{"compound": "Bi2Mg4O9", "space_group": "P-3c1", "method": "hybrid DFT (HSE06)", "calculated least direct gap [eV]": 2.85}
{"compound": "Ba5GeN2", "space_group": "Pmmn", "system": "no spin", "method": "DFT (r2SCAN)", "calculated least direct gap [eV]": 0.49}
{"compound": "BiGeSe4", "space_group": "P2_1/c", "method": "r2SCAN+rVV10", "calculated least direct gap [eV]": 1.42}
{"compound": "Ba2Cu2Se3", "space_group": "Pbam", "method": "DFT (r2SCAN)", "calculated least direct gap [eV]": 1.11}
{"compound": "BiCuNi2O6", "space_group": "P21/c", "method": "r2SCAN+U+rVV10", "calculated least direct gap [eV]": 0.15}
{"compound": "Fe2MoO6", "space_group": "R3m", "method": "hybrid DFT (HSE06)", "calculated least direct gap [eV]": 3.46}
{"compound": "ScBePS", "space_group": "P3m1", "method": "hybrid DFT (HSE06)", "calculated least direct gap [eV]": 2.41}
{"compound": "AsF5", "space_group": "P6_3/mmc", "method": "hybrid DFT (HSE06)", "calculated least direct gap [eV]": 7.60}
{"compound": "ZrC2N4", "space_group": "Pbcn", "method": "r2SCAN+rVV10", "calculated least direct gap [eV]": 1.85}
{"compound": "tetragonal Na3SbS4", "space_group": "P-42_1c", "method": "hybrid DFT (HSE06)", "calculated least direct gap [eV]": 3.17, "calculated band gap with spin-orbit coupling [eV]": 3.16, "density [g/cm³]": 2.80, "energy above competing phases [meV/atom]": -10}
{"compound": "PNO5", "space_group": "P21/m", "method": "r2SCAN+rVV10", "calculated least direct gap [eV]": 4.26}
{"compound": "NaMgP", "space_group": "P4/nmm", "method": "LAK", "calculated least direct gap [eV]": 2.69}
{"compound": "NaMnVF7", "space_group": "Cc", "method": "r2SCAN+U", "calculated least direct gap [eV]": 0.92}
{"compound": "GaCrGeS5", "space_group": "P-1", "method": "r2SCAN+rVV10", "calculated least direct gap [eV]": 1.48}
{"compound": "IrI2Br2", "space_group": "P-1", "system": "NSP calculation", "method": "r2SCAN+rVV10", "calculated least direct gap [eV]": 1.43}
{"compound": "LaBiFe2O6", "space_group": "Pmn2_1", "experiment": "LaBiFe2O6 (orthorhombic perovskite, Pnma): band gap 2.17 eV (ceramic, UV-Vis-NIR diffuse reflectance)", "method": "hybrid DFT (HSE06)", "calculated least direct gap [eV]": 3.64}
{"compound": "ScNb3O6", "space_group": "P-62m", "method": "hybrid DFT (HSE06)", "calculated least direct gap [eV]": 2.00}
{"compound": "Ag3ScGeO5", "space_group": "P21/c", "method": "DFT (r2SCAN)", "calculated least direct gap [eV]": 0.28}
{"compound": "Rb8Sr6Lu6SnTe7O42", "space_group": "R-3", "method": "hybrid DFT (HSE06)", "calculated least direct gap [eV]": 3.25}
{"compound": "AgMn2GaTe4", "space_group": "C2", "method": "hybrid DFT (HSE06)", "calculated least direct gap [eV]": 1.44, "calculated band gap with spin-orbit coupling [eV]": 1.29}
{"compound": "Sr2Os2O7", "space_group": "Fd-3m", "method": "hybrid DFT (HSE06)", "calculated least direct gap [eV]": 1.01}
{"compound": "K2TlBi2F10", "space_group": "P4/m", "method": "hybrid DFT (HSE06)", "calculated least direct gap [eV]": 3.37, "calculated band gap with spin-orbit coupling [eV]": 3.21}
{"compound": "Mg2BiI", "space_group": "I-42d", "method": "hybrid DFT (HSE06)", "calculated least direct gap [eV]": 1.66, "calculated band gap with spin-orbit coupling [eV]": 1.18}
{"compound": "BaSrGa2Se5", "space_group": "Pbca", "method": "DFT (r2SCAN)", "calculated least direct gap [eV]": 2.28}